According to optB86b-vdW, orthorhombic CsGdCdSe3 (space group Cmcm) has a volume of 31 Å³ per atom. Measurements on it find a volume of 31.48 Å³/atom (153 K, diffraction).